Simulation summary

[DFT-PBEsol] cubic aluminum nitride (F-43m, No. 216), (110) facet, 6.2 Å thick: calculated band gap = 2.40 eV [measured: bulk AlN (zincblende, F-43m): band gap = 5.34 eV]
[DFT (LDA)] orthorhombic LiSi2N3 (Cmc21, No. 36): calculated band gap = 4.97 eV [measured: band gap = 6.4 eV (powder)]
[DFT-PBE] trigonal Fe2Ni (P-3m1, No. 164): calculated band gap = 0.00 eV
[AM05] rhombohedral lithium bismuthate (R-3, No. 148): calculated band gap = 1.12 eV [measured: LiBiO3 (Pccn): optical gap = 1.7 eV (diffuse reflectance)]
[optB88-vdW] diamond cubic Si (Fd-3m): calculated band gap = 0.71 eV [measured: band gap = 1.14 eV (diamond, 298 K)]
[DFT (LDA)] hexagonal LiHg3 (P63/mmc, No. 194), (0001) facet, 7.1 Å thick: calculated band gap = 0.00 eV [measured: bulk LiHg3 (DO_19, P63/mmc): band gap = 0 eV (a metal, no gap)]
[WC] rock-salt calcium telluride (Fm-3m, No. 225), (001) facet, 9.4 Å thick: calculated band gap = 1.89 eV [measured: bulk CaTe (Fm-3m): optical gap = 4.1 eV]
[DFT-PBEsol] Sn5Si3 (P-43m): calculated band gap = 0.00 eV
[DFT-PBE] tetragonal TiTaCo6 (P4/mmm, No. 123): calculated band gap = 0.00 eV
[DFT-PBEsol] rhombohedral ZnSnBi2 (R3m, No. 160), (11-20) facet, 9.2 Å thick: calculated band gap = 0.00 eV
[PBEsol+D3(BJ)] rhombohedral ordered Cd0.5Zn0.5S (R3m, No. 160), (11-20) facet, 8.0 Å thick: calculated band gap = 1.89 eV
[HSE03] ordered SnPtS1.5Se2.5, 2D form: calculated band gap = 2.02 eV
[HSE06@PBE] trigonal ordered In0.5Al0.5P (P3m1, No. 156): calculated band gap = 2.17 eV [measured: In0.5Al0.5P (alloy, F-43m): smallest direct gap = 2.69 eV (film, 5 K)]
[PBE+SOC] hexagonal Li2Pt (P6/mmm, No. 191), (11-20) facet, 8.3 Å thick: calculated band gap = 0.00 eV
[DFT-HSE06] arsenic(III) sulfide, 2D form: calculated band gap = 3.26 eV
[DFT-PBEsol] rhombohedral CdZrN2 (R-3m, No. 166), (10-10) facet, 5.7 Å thick: calculated band gap = 0.00 eV
[optB88-vdW] 2H-tantalum(IV) sulfide, 2D form, 1L: calculated band gap = 0.00 eV
[HSE06@PBE] monoclinic ordered Cd0.5Zn0.5Cl2 (C2/m, No. 12), 2D form, number of layers: 2: calculated band gap = 5.21 eV
[rev-vdW-DF2] InCr3O4Cl4 (Fmm2): calculated band gap = 0.93 eV
[DFT-PBEsol] trigonal Sc5AlN6 (P31m, No. 157): calculated band gap = 0.57 eV
[DFT-PBEsol] clinoenstatite-type magnesium metagermanate, (001) facet, 7.6 Å thick: calculated band gap = 1.90 eV [measured: bulk MgGeO3 (Pbca): optical gap = 5.68 eV (polycrystal, 295 K, diffuse reflectance)]
[HSE06@PBE] orthorhombic ordered Ge0.25Si0.75O2 (Pmmm, No. 47): calculated band gap = 5.59 eV
[DFT-r2SCAN] 4Hc-TaSe2 (P63mc): calculated band gap = 0.00 eV [measured: TaSe2 (P63/mmc): band gap = 0 eV (a metal, no gap)]
[DFT-r2SCAN] MnSnSbAsO8 (Cm): calculated band gap = 0.00 eV
[HSE06+D3(BJ)] monoclinic As2Se2S (C2/m, No. 12): calculated band gap = 1.01 eV [measured: As2Se2S (amorphous): optical gap = 1.94 eV]
[optB88-vdW] monoclinic ordered Hf0.5Zr0.5Se1.5Te0.5 (P21/m, No. 11), 2D form, 1L: calculated band gap = 0.00 eV
[DFT-r2SCAN] rhombohedral ordered Ga0.6Al0.4P (R3m, No. 160): calculated band gap = 1.92 eV
[DFT-HSE06] rutile GeO2 (P42/mnm): calculated band gap = 3.74 eV [measured: band gap = 4.68 eV (rutile)]
[HSE06@PBE] zinc-blende GaN (F-43m), (110) surface, 9.6 Å film (remark: doubtful: the step to a band edge, which was taken from another method's bands, may not hold here): calculated band gap = 2.61 eV [measured: bulk GaN (zincblende, F-43m): band gap = 3.3 eV (direct)]
[PBE0@PBE] K3P (P63/mmc), (0001) surface, 15.2 Å film: calculated band gap = 1.39 eV
[DFT-PBEsol] orthorhombic GdCo3Ni2 (Cmmm, No. 65) (remark: not the ground state): calculated band gap = 0.00 eV
[HSE06@PBE] HfMoO5 (Cm), (010) surface, 9.6 Å film (remark: doubtful: the cells may differ in a second way, such as a distortion that only some of them made, so their differences needn't come from the stated change): calculated band gap = 3.27 eV